Within GGA-PBEsol, HfTi5Sn4 (P4/m) (-0.75% biaxial strain in the (001) plane) is found to have an average DOS within approximately ±0.2 eV of the Fermi level of 0.916 states/eV per atom, a strain energy of 1.760 meV/atom and a mean in-plane stress σ∥ (positive = tensile) of -1.605 GPa.

Within r²SCAN, CsRbK4I6 (C2/m) is found to have a hole effective mass mh* harmonically averaged over directions of 1.186 m_e.

Within GGA-PBEsol, Ta2Ru (C2/m, #12) is found to have an average DOS within approximately ±0.2 eV of the Fermi level of 0.701 states/eV per atom.

Within GGA-PBEsol, In6AlSb7 (R3) is found to have a lowest ω_opt(Γ) (< 0 if imaginary) of 44.09 cm-1.

Within rVV10, C20H19NO4 (P-1, #2) (under biaxial strain of -3.6% in the (010) plane, other dimensions fixed) is found to have a strain energy of 2.127 meV/atom and a mean in-plane stress σ∥ (positive = tensile) of -1.286 GPa.

CsPH (C2/m, #12) was studied in r²SCAN, where its formation enthalpy equals -0.42 eV/atom.

Within PET-OMat-S (machine-learned potential), NiAgAl3 (Cm) is found to have a cell volume per atom of 15.3 A^3/atom.

C17H15NO4 (P1, #1) (at 1.5 GPa) was studied in r2SCAN+D4, where its cell volume per atom equals 8.5 A^3/atom. Experimentally, C17H15NO4 (P1) at ambient pressure has a volume of 10.02 Å³/atom (293 K, diffraction).

Hf5BSn3 (P6_3/mcm, #193) was studied in SevenNet-0 (machine-learned potential), where its lowest ω_opt(Γ) (< 0 if imaginary) equals 48.11 cm-1.

Sn2Si5C6Ge (R3m) (at 7.5 GPa) was studied in GFN1-xTB (tight binding), where its cell volume per atom equals 12.5 A^3/atom.

Within G0W0+BSE, Na2CO3 (P6_3/mmc, #194) (-1.5% biaxial strain parallel to (0001)) is found to have a lowest direct exciton binding energy of 1.868 eV and a BSE refractive index at 589 nm of 1.562. Experimentally, unstrained Na2CO3 (phase not stated) has a refractive index of 1.535 (single value).

Cr3W (Immm, #71) was studied in r2SCAN-L (remark: doubtful: it includes the strain energy of another functional's geometry), where its formation enthalpy equals 0.13 eV/atom.

LiNbRhAl (F-43m, #216) was studied in GGA-PBEsol, where its polycrystalline longitudinal sound velocity equals 6.471 km s⁻¹, its transverse acoustic velocity vT in polycrystalline form equals 3.656 km s⁻¹ and its Debye characteristic temperature from elastic data equals 500.7 K.

MnAl (Pm-3m) (-0.75% uniaxial strain along [111]) was studied in CHGNet 0.3.0 (machine-learned potential), where its strain energy equals 0.232 meV/atom and its uniaxial tensile stress (negative in compression) equals -0.792 GPa.

AuCl3 (P21/c) (at 8 GPa) was studied in GLLB-SC (remark: doubtful), where its hole effective mass mh* harmonically averaged over directions equals 1.146 m_e.

NbIrSi (Pnma, #62) (constrained to the ZrIrSi lattice) was studied in GGA-PBEsol, where its Debye characteristic temperature from elastic data equals 397.7 K.

CoNiInSb (Pmma, #51) (+3% biaxial strain parallel to (100)) was studied in LDA, where its magnetic moment per atom equals 0.16 μB/atom.

Within HSE, Au2Ag2Sn3 (Amm2, #38) is found to have an average DOS within approximately ±0.2 eV of the Fermi level of 0.297 states/eV per atom.

Y4Au2InGa (R-3m, #166) was studied in PET-OMat-S (machine-learned potential), where its elastic modulus C11 equals 87.20 GPa, its elastic modulus C12 equals 75.41 GPa, its elastic modulus C13 equals 44.68 GPa, its elastic modulus C33 equals 111.8 GPa and its elastic modulus C44 equals -0.23 GPa.

Within GGA-PBEsol, Ti2NiAs (P21/m) is found to have an average DOS within approximately ±0.2 eV of the Fermi level of 0.836 states/eV per atom.

Within HSE06+D3, CO2-III (at 4 GPa) (remark: doubtful: two programs disagree under rVV10) is found to have a computed VBM–CBM gap of 8.61 eV.

L12 PuPd3 (Pm-3m) was studied in PET-OMat-S (machine-learned potential) (remark: not the ground state), where its formation enthalpy equals -0.65 eV/atom.

delafossite LaCuO2 (R-3m) (+1.5% biaxial strain in the (11-20) plane) was studied in PET-MAD-S 1.6+D3(BJ) (machine-learned potential), where its cell volume per atom equals 18.1 A^3/atom. In experiments on unstrained LaCuO2 (R-3m), the volume is 18.10 Å³/atom (diffraction).

Within r2SCAN-L, A15 Fe (Pm-3n) is found to have a cell volume per atom of 11.8 A^3/atom. As measured, Fe (Im-3m) has a volume of 11.77 Å³/atom (300 K, diffraction).

Within HSE, RuIr3 (Pm-3m, #221) (constrained to the ZrIr3 lattice) is found to have a computed VBM–CBM gap of 0.00 eV.

Ni4Au3In3 (P2/m, #10) was studied in MACE-MPA-0 (machine-learned potential), where its formation enthalpy equals -0.08 eV/atom.

Within LAK, FrCsPtH2 (P4/nmm, #129) (remark: doubtful: it includes the strain energy of another functional's geometry) is found to have a formation enthalpy of -0.48 eV/atom.

C6H2F4 (P21/c) was studied in r2SCAN+D3(BJ) (remark: without LO-TO splitting), where its highest Γ-point phonon frequency equals 3233 cm-1.

Rb2InBiBr6 (Fm-3m) (on the lattice of Rb2InBiI6) was studied in GW (G0W0@r2SCAN), where its computed lowest direct bandgap equals 3.308 eV and its median optical transition energy equals 6.132 eV.

Within HSE, UPtSn (P-62m, #189) (ε = +1.5% along [1-100], all other strain components zero) is found to have an average DOS within approximately ±0.2 eV of the Fermi level of 0.373 states/eV per atom, a spin polarisation of the electronic states near the Fermi level of 61.46 % and a largest on-site spin moment of 2.642 μB.

calcium ferrite-type CaAl2O4 (Pnma) (at 4 GPa) was studied in HSE, where its computed VBM–CBM gap equals 6.78 eV.

Within r²SCAN, MgLa2 (I4/mmm, #139) (at 6 GPa) is found to have an average DOS within approximately ±0.2 eV of the Fermi level of 0.899 states/eV per atom and an average band velocity magnitude at EF of 4.258 10⁵ m/s.